CrB-type HfAl (space group Cmcm) by DFT-r2SCAN → average volume per atom 18.7 Å³ per atom
Y6ScGaN8 (space group P2/m) by DFT-PBEsol → theoretical energy band gap 0.24 eV
lead sodium oxide PbNaO2 (space group P4/mmm) by MACE-MPA-0 (machine-learned potential) → GH 48.45 GPa, isotropic Young's modulus in the Voigt–Reuss–Hill (VRH) scheme 120.7 GPa, elastic modulus C11 125.9 GPa, elastic modulus C12 55.65 GPa, elastic modulus C13 30.87 GPa, elastic modulus C33 238.7 GPa
wurtzite InN (space group P63mc), +3% biaxial strain in the (0001) plane by DFT-PBE → average volume per atom 16.6 Å³ per atom [lab value: unstrained InN (P63mc): volume 15.39 Å³/atom (diffraction)]